{"compound": "Ge3Si", "space_group": "P-4m2, tetragonal", "method": "DFT (LDA)", "lowest q = 0 optical phonon frequency ν_opt (minus sign if imaginary) [1/cm]": 75.05}
{"compound": "InSbSe3", "space_group": "C2/m", "method": "r2SCAN+D3(BJ)", "atomic volume [Å³/atom]": 26.1}
{"compound": "Cd5ZnS6", "space_group": "P3m1, trigonal", "system": "-0.5% (0001) biaxial strain", "method": "DFT-PBEsol", "strain perpendicular to the (0001) plane [%]": 0.434}
{"compound": "AlB2As3", "space_group": "P-6m2", "system": "at 6 GPa", "method": "DFT (LDA)", "atomic volume [Å³/atom]": 15.6}
{"compound": "InGa5N6", "space_group": "P31m, trigonal", "system": "+1% (10-10) biaxial strain", "method": "DFT-PBEsol", "harmonic mean of the directional hole effective masses [m_0]": 0.345, "strain energy [meV atom⁻¹]": 2.506, "half-trace of the in-plane stress tensor (compression negative) [GPa]": 3.470}
{"compound": "Cs4AsF", "space_group": "R-3m", "method": "DFT-PBEsol", "harmonic mean of the directional hole effective masses [m_0]": 1.349}
{"compound": "In2GeSiO7", "space_group": "Cm, monoclinic", "system": "+3% (001) biaxial strain", "method": "DFT-r2SCAN", "CBM effective mass [m_0]": 0.31}
{"compound": "copper(I) bromide", "space_group": "P6_3/mmc, hexagonal", "method": "GFN1-xTB (tight binding)", "atomic volume [Å³/atom]": 22.6, "measured": "CuBr (F-43m): volume = 23.09 Å³/atom (diffraction)"}
{"compound": "ZnSnO2", "space_group": "P4mm, tetragonal", "system": "pressurized to 4 GPa", "method": "DFT (LDA)", "atomic volume [Å³/atom]": 14.1}
{"compound": "cobalt chloride", "space_group": "P-3m1, trigonal", "method": "DFT (LDA)", "max. atomic spin moment ms [Bohr magnetons]": 2.398, "measured": "CoCl2 (rhombohedral, R-3m): ordered moment = 3.1 μB (for Co, neutron diffraction)"}
{"compound": "In2ScGaO6", "space_group": "P-6m2, hexagonal", "system": "lattice parameters set to In2ScAlO6 values", "method": "MACE-MPA-0 (machine-learned potential)", "isotropic shear modulus μ (Hill approximation) [GPa]": 65.28, "VRH Young's modulus [GPa]": 173.9, "elastic stiffness c11 [GPa]": 263.6, "elastic stiffness c12 [GPa]": 163.1, "elastic stiffness c13 [GPa]": 112.5, "elastic stiffness c33 [GPa]": 254.6}
{"compound": "silver thiophosphate", "space_group": "I-42m, tetragonal", "method": "DFT-PBEsol", "CBM effective mass [m_0]": 0.18}
{"compound": "In3GaSe4", "space_group": "Cm, monoclinic", "system": "+3.6% axial strain along [010] at fixed cross-section", "method": "PBE+D3(BJ)", "mean nearest-neighbor separation [Å]": 2.603, "minimum first-shell distance around Se [Å]": 2.491, "maximum first-shell bond length around selenium [Å]": 2.690}
{"compound": "CoPd", "space_group": "C2/m, monoclinic", "system": "-0.5% (100) biaxial strain", "method": "MEAM (force field)", "strain energy [meV atom⁻¹]": 1.110, "half-trace of the in-plane stress tensor (compression negative) [GPa]": -2.789}
{"compound": "LiHgP", "space_group": "F-43m, cubic", "system": "+3% (111) biaxial strain", "method": "DFT-PBE", "remark": "doubtful: the gap is so narrow that the bands may be crossed or inverted", "calculated minimum direct energy gap [eV]": 0.090}
{"compound": "MoNbSeTe3", "space_group": "P3m1, trigonal", "method": "MACE-MPA-0 (machine-learned potential)", "remark": "doubtful: it includes the strain energy of another functional's geometry", "ΔEf [eV per atom]": -0.49}